Computed values

| Compound | Space group | System | Functional | Remark | Cell volume per atom [Å^3/atom] | lab value |
|---|---|---|---|---|---|---|
| trigonal AlGa3AsSb3 | P3m1 | - | MACE-MPA-0 (machine-learned potential) | - | 28.4 | - |
| hexagonal-diamond Ge | P63/mmc | -1% biaxial strain in the (0001) plane | DFT (PBE) | - | 23.5 | unstrained Ge (Fd-3m): volume 22.63 Å³/atom (298 K, diffraction) |
| monoclinic VTi3O8 | C2/m | - | DFT (PBEsol) | - | 10.1 | - |
| tetragonal Ni2Co3Mn3 | P4mm | - | DFT (PBEsol) | doubtful | 10.4 | - |
| rhombohedral ordered SnS0.5Se0.5 | R-3m | at 2 GPa | MACE-MPA-0 (machine-learned potential) | - | 25.5 | - |
| ZnSiSb2 | I-42d | - | PET-OMAD-S (machine-learned potential) | - | 27.1 | - |
| orthorhombic VTi5O10 | Amm2 | +2% biaxial strain in the (001) plane | DFT (PBEsol) | - | 11.4 | - |
| rutile SnO2 | P42/mnm | at 12 GPa | DFT (PBE) | - | 12.2 | SnO2 (P42/mnm) at ambient pressure: volume 11.91 Å³/atom (diffraction) |
| tetragonal zirconium disulfide | P42/nmc | - | AM05 | - | 20.1 | - |
| trigonal PdReAs | P31m | - | DFT (PBE) | - | 15.7 | - |
| NbNi2In | P4/mmm | - | DFT (PBE) | - | 15.5 | - |
| trigonal ordered GeS0.8Se1.2 | P-3m1 | +2.4% biaxial strain in the (0001) plane | rev-vdW-DF2 | - | 22.1 | - |
| trigonal Al5BN6 | P3m1 | at 10 GPa | DFT (PBEsol) | - | 9.3 | - |
| tetragonal VLuS4 | I41/amd | - | PET-OMat-S+D3(BJ) (machine-learned potential) | - | 22.5 | - |
| L12 Pb3La | Pm-3m | - | rev-vdW-DF2 | - | 31.3 | volume 30.16 Å³/atom (diffraction) |
| tetragonal GaHg2Ni3 | P4/mmm | - | DFT (PBE) | - | 14.7 | - |
| hexagonal nickel | P63/mmc | - | DFT (PBE) | - | 10.9 | Ni (Fm-3m): volume 10.94 Å³/atom (293 K, diffraction) |
| tetragonal PdPtSi | P42/mmc | - | PET-OMat-S (machine-learned potential) | - | 15.7 | - |
| HfZrMo2Si2 | Pmc21 | - | DFT (r2SCAN) | - | 16.6 | - |
| trigonal Ga4Tl4SSe7 | P3m1 | at 2 GPa | PBE+D3(BJ) | - | 25.4 | - |
| orthorhombic SnTeO4 | Cmmm | - | MACE-MPA-0+D3(BJ) (machine-learned potential) | - | 13.6 | - |
| orthorhombic ordered Mg0.4Zn0.6O | Imm2 | -1% biaxial strain in the (010) plane | MACE-MPA-0+D3(BJ) (machine-learned potential) | - | 11.9 | - |
| layered α-lithium aluminate | - | +0.5% biaxial strain in the (0001) plane | WC | - | 8.3 | unstrained LiAlO2 (P41212): volume 10.43 Å³/atom (345 K, diffraction) |
| rock-salt magnesium telluride | - | - | DFT (PBE) | - | 26.6 | MgTe (P63mc): volume 33.00 Å³/atom (diffraction) |
| tetragonal CoRu7 | P4/mmm | -0.8% uniaxial strain along [001] | GFN1-xTB (tight binding) | - | 13.5 | - |
| CsCl-type NiBe | - | - | DFT (PBEsol) | - | 8.6 | - |
| In6TeSe2S3 | Cm | - | PBE+D3(BJ) | - | 28.8 | - |
| rhombohedral WTiCN | R3m | - | DFT (PBE) | - | 10.2 | - |
| trigonal Pb4C3Ge | P3m1 | - | rVV10 | - | 22.9 | - |
| monoclinic SnMnAs2O8 | C2/c | - | PBE+U | - | 14.3 | - |
| monoclinic Li3NaH8N4 | C2 | at 3 GPa | PET-MAD-S 1.6+D3(BJ) (machine-learned potential) | doubtful: it relaxed to a cell whose proportions differ from the given one's by over 8% | 7.6 | - |
| SiGe | P3m1 | at 1 GPa | Tersoff (force field) | - | 21.0 | - |